Sm3Ru4Ge13 (Pm-3n): calculated and measured properties

Volume: expt.: 18.32 Å³/atom (diffraction) | calculated: r2SCAN 18.52 Å³/atom